Computed values

r2SCAN meta-GGA gives orthorhombic Ni5Zn3 (Cmmm) a site magnetic moment (max.) of 0.44 Bohr magnetons, a magnetization of 0.14 T, a magnitude of the spin polarization at the Fermi level of 51 % and a lowest energy among non-FM spin configurations, referenced to FM of 40 meV per magnetic atom.
When Mn3Pd5 (Cmmm) is measured, the ordered moment is 4.2 μB (orthorhombic, powder, for Mn, one of two inequivalent Mn sites, neutron diffraction). revTPSS gives orthorhombic Mn3Pd5 (Cmmm) a site magnetic moment (max.) of 3.85 Bohr magnetons, a magnetization of 0.41 T, a magnitude of the spin polarization at the Fermi level of 18 % and a lowest energy among non-FM spin configurations, referenced to FM of -147 meV per magnetic atom.
r2SCAN meta-GGA predicts that rhombohedral Ba8V7O22 (R-3m) has a site magnetic moment (max.) of 1.66 Bohr magnetons, a magnetization of 0.02 T and a lowest energy among non-FM spin configurations, referenced to FM of -3 meV per magnetic atom.
r2SCAN+U predicts that tetragonal CaCuF4 (I4/mcm) has a site magnetic moment (max.) of 0.79 Bohr magnetons, a magnetization of 0.00 T and a lowest energy among non-FM spin configurations, referenced to FM of -1 meV per magnetic atom.
r2SCAN meta-GGA predicts that tetragonal MnPd6Bi (P4/mmm) (remark: the magnetic order is undecided) has a site magnetic moment (max.) of 4.24 Bohr magnetons, a magnetization of 0.44 T, a magnitude of the spin polarization at the Fermi level of 19 % and a lowest energy among non-FM spin configurations, referenced to FM of 1 meV per magnetic atom.
r2SCAN+U predicts that rhombohedral Li2Mn3F8 (R-3m) (remark: the magnetic order is undecided) has a site magnetic moment (max.) of 4.26 Bohr magnetons, a magnetization of 1.09 T and a lowest energy among non-FM spin configurations, referenced to FM of 0.0 meV per magnetic atom.
Experimentally, KCrF3 (monoclinic perovskite (I112/m), C2/m) has an ordered moment of 3.34 μB (for Cr, 10 K, neutron powder diffraction). r2SCAN+U gives tetragonal KCrF3 a site magnetic moment (max.) of 3.10 Bohr magnetons, a magnetization of 0.00 T and a lowest energy among non-FM spin configurations, referenced to FM of -4 meV per magnetic atom.
r2SCAN meta-GGA gives Ag2NiO2 (C2/m) (remark: the magnetic order is undecided) a site magnetic moment (max.) of 0.88 Bohr magnetons, a magnetization of 0.00 T, a magnitude of the spin polarization at the Fermi level of 0.00 % and a lowest energy among non-FM spin configurations, referenced to FM of 0.0 meV per magnetic atom.
r2SCAN+U gives Y3VO6 (Cmc21) (remark: the magnetic order is undecided) a site magnetic moment (max.) of 1.45 Bohr magnetons, a magnetization of 0.17 T and a lowest energy among non-FM spin configurations, referenced to FM of 0.0 meV per magnetic atom.
Experiment gives FePO4 (Pnma) an ordered moment of 4.15 μB (for Fe, at 2 K, by neutron diffraction, on a powder). r2SCAN+U gives olivine FePO4 (Pnma) a site magnetic moment (max.) of 3.97 Bohr magnetons, a magnetization of 0.00 T and a lowest energy among non-FM spin configurations, referenced to FM of -56.3 meV per magnetic atom.
r2SCAN meta-GGA gives orthorhombic Mn24Fe5 (Fmm2) (remark: the magnetic order is undecided) a site magnetic moment (max.) of 3.49 Bohr magnetons, a magnetization of 0.00 T and a magnitude of the spin polarization at the Fermi level of 0.00 %.
r2SCAN+U gives Tl2Fe(SO4)2·6H2O (P21/c) (remark: the magnetic order is undecided) a site magnetic moment (max.) of 3.48 Bohr magnetons, a magnetization of 0.14 T and a lowest energy among non-FM spin configurations, referenced to FM of 0.0 meV per magnetic atom.
r2SCAN+U predicts that monoclinic Gd2Mo3O12 (remark: the magnetic order is undecided) has a site magnetic moment (max.) of 6.88 Bohr magnetons, a magnetization of 0.70 T and a lowest energy among non-FM spin configurations, referenced to FM of 0.0 meV per magnetic atom.
r2SCAN+U gives beta-Na2CuP2O7 a site magnetic moment (max.) of 0.73 Bohr magnetons, a magnetization of 0.00 T and a lowest energy among non-FM spin configurations, referenced to FM of -2 meV per magnetic atom.
r2SCAN meta-GGA predicts that tetragonal VCo (I41/amd) has a site magnetic moment (max.) of 1.16 Bohr magnetons, a magnetization of 0.00 T, a magnitude of the spin polarization at the Fermi level of 0.00 % and a lowest energy among non-FM spin configurations, referenced to FM of -21 meV per magnetic atom.
r2SCAN+U predicts that tetragonal Ce8Gd2O19 (P-4m2) has a site magnetic moment (max.) of 6.81 Bohr magnetons, a magnetization of 0.00 T and a lowest energy among non-FM spin configurations, referenced to FM of -2 meV per magnetic atom.
r2SCAN meta-GGA predicts that cubic MgFe4Al (F-43m) has a site magnetic moment (max.) of 2.62 Bohr magnetons, a magnetization of 1.37 T, a magnitude of the spin polarization at the Fermi level of 34 % and a lowest energy among non-FM spin configurations, referenced to FM of 38 meV per magnetic atom.
r2SCAN+rVV10 gives TmCoBr (P-3m1) (remark: 4f moments left out; the magnetic order is undecided) a site magnetic moment (max.) of 1.54 Bohr magnetons, a magnetization of 0.19 T, a magnitude of the spin polarization at the Fermi level of 8 % and a lowest energy among non-FM spin configurations, referenced to FM of 0.0 meV per magnetic atom.
r2SCAN meta-GGA gives Mn3Co4Al (I4/mmm) a site magnetic moment (max.) of 3.01 Bohr magnetons, a magnetization of 1.54 T, a magnitude of the spin polarization at the Fermi level of 89 % and a lowest energy among non-FM spin configurations, referenced to FM of 95 meV per magnetic atom.
HSE06 hybrid DFT predicts that cubic SrCu3Mn4O12 (Im-3) (remark: the magnetic order is undecided) has a site magnetic moment (max.) of 2.60 Bohr magnetons, a magnetization of 0.56 T and a lowest energy among non-FM spin configurations, referenced to FM of -65 meV per magnetic atom.
r2SCAN meta-GGA predicts that L21 Co2TaGa has a site magnetic moment (max.) of 1.16 Bohr magnetons, a magnetization of 0.45 T, a magnitude of the spin polarization at the Fermi level of 100 % and a lowest energy among non-FM spin configurations, referenced to FM of 131 meV per magnetic atom.
When TlCrO3 (Pnma) is measured, the ordered moment is 2.46 μB (for Cr, at 1.5 K, by neutron diffraction, on a polycrystal). r2SCAN+U predicts that TlCrO3 (Pnma) has a site magnetic moment (max.) of 2.41 Bohr magnetons, a magnetization of 0.00 T and a lowest energy among non-FM spin configurations, referenced to FM of -21 meV per magnetic atom.
OFR2 gives cubic FeCo3Ga4 (Im-3m) a site magnetic moment (max.) of 0.59 Bohr magnetons, a magnetization of 0.03 T, a magnitude of the spin polarization at the Fermi level of 6 % and a lowest energy among non-FM spin configurations, referenced to FM of -4 meV per magnetic atom.
As measured, EuGa4 (I4/mmm) has a saturation moment per atom of 1.38 μB (single crystal, in a saturating field, saturation magnetization). r2SCAN meta-GGA gives tetragonal EuGa4 (I4/mmm) (remark: the magnetic order is undecided) a site magnetic moment (max.) of 6.86 Bohr magnetons, a magnetization of 0.80 T, a magnitude of the spin polarization at the Fermi level of 36 % and a lowest energy among non-FM spin configurations, referenced to FM of 0.0 meV per magnetic atom.
r2SCAN meta-GGA gives rhombohedral Fe3Si2 (R-3m) a site magnetic moment (max.) of 2.21 Bohr magnetons, a magnetization of 0.00 T, a magnitude of the spin polarization at the Fermi level of 0.00 % and a lowest energy among non-FM spin configurations, referenced to FM of -34 meV per magnetic atom.
r2SCAN meta-GGA predicts that rhombohedral Sm4Cd3 (R-3) (remark: 4f moments left out) has a site magnetic moment (max.) of 0.44 Bohr magnetons, a magnetization of 0.11 T and a magnitude of the spin polarization at the Fermi level of 31 %.
r2SCAN meta-GGA gives tetragonal PuMo2Si2C (P4/mmm) a site magnetic moment (max.) of 4.67 Bohr magnetons, a magnetization of 0.00 T, a magnitude of the spin polarization at the Fermi level of 0.00 % and a lowest energy among non-FM spin configurations, referenced to FM of -98 meV per magnetic atom.
r2SCAN meta-GGA gives hexagonal ThMnCo4 (P-6m2) a site magnetic moment (max.) of 3.21 Bohr magnetons, a magnetization of 1.19 T, a magnitude of the spin polarization at the Fermi level of 64 % and a lowest energy among non-FM spin configurations, referenced to FM of 62 meV per magnetic atom.
r2SCAN meta-GGA gives hexagonal DyCo3NiC (P6/mmm) (remark: 4f moments left out; the magnetic order is undecided) a site magnetic moment (max.) of 0.61 Bohr magnetons, a magnetization of 0.33 T, a magnitude of the spin polarization at the Fermi level of 55 % and a lowest energy among non-FM spin configurations, referenced to FM of 3 meV per magnetic atom.
r2SCAN meta-GGA predicts that monoclinic Mn9Co4Ga11 (C2/m) (remark: the magnetic order is undecided) has a site magnetic moment (max.) of 3.83 Bohr magnetons, a magnetization of 0.00 T, a magnitude of the spin polarization at the Fermi level of 0.00 % and a lowest energy among non-FM spin configurations, referenced to FM of -33 meV per magnetic atom.
r2SCAN meta-GGA predicts that monoclinic Zr4Co2In4Pb (P2/m) has a site magnetic moment (max.) of 1.23 Bohr magnetons, a magnetization of 0.00 T, a magnitude of the spin polarization at the Fermi level of 0.00 % and a lowest energy among non-FM spin configurations, referenced to FM of -51 meV per magnetic atom.
r2SCAN meta-GGA gives monoclinic Sr2Cu(SeO3)2Cl2 (P21/c) a site magnetic moment (max.) of 0.69 Bohr magnetons, a magnetization of 0.00 T and a lowest energy among non-FM spin configurations, referenced to FM of -12 meV per magnetic atom.